| formula | space group | system | functional | remark | result | lab value |
|---|---|---|---|---|---|---|
| SiGe | P-3m1 | -1.5% strain applied along the [0001] axis | GFN1-xTB (tight binding) | - | average electron effective mass 0.28 m_0 | - |
| LiScBr4 | Cmmm | - | LDA (VWN) | doubtful | average electron effective mass 1.43 m_0 | - |
| cadmium zinc indium oxide (CdZnIn4O8) | F-43m | - | GGA-PBE | - | average electron effective mass 0.17 m_0 | - |
| platinum dialuminide | Fm-3m | using the PtIn2 cell parameters | GGA-PBE | - | lowest zone-centre optic mode frequency (negative when imaginary) 89.93 cm⁻¹ | - |
| nickel hydride (Ni2H) | R-3m | - | LAK | - | magnetic moment 0.4 Bohr magnetons per atom | - |
| NbTi3O8 | P2/m | +3% shear strain between [010] and [001] | RPBE | doubtful | density of states N(E) averaged over approximately EF ± 0.4 eV 0.342 states/eV per atom | - |
| RuPd2Co3Si3 | Amm2 | +0.75% shear strain between [001] and [100] | GGA-PBEsol | - | average nearest-neighbor distance 2.307 Å; min. Ru–1NN distance 2.381 Å; longest Ru–X distance (X = first-shell neighbor) 3.050 Å | - |
| Cu2HgSiTe4 | I-4 | - | GGA-PBE | - | ΔHf -0.1 eV/atom | - |
| niobium arsenide | I41md | - | GGA-PBEsol | - | GH 94.99 GPa; polycrystalline Young's modulus (Hill) 241.9 GPa; C11 291.1 GPa; C12 155.1 GPa; C13 122.6 GPa; C33 235.0 GPa | - |
| hexagonal zinc telluride | P63mc | - | GGA-PBE | - | volume 30 Å3/atom | volume = 27.59 Å³/atom (diffraction) |
| CrFeCuIn intermetallic | P4mm | - | SevenNet-l3i5 (machine-learned potential) | not the ground state | ΔHf 0.3 eV/atom | - |
| sodium cobalt gallium oxide (Na2CoGaO4) | P-3m1 | - | GGA-PBEsol | - | mh* (harmonic average over directions) 7.045 m_0 | - |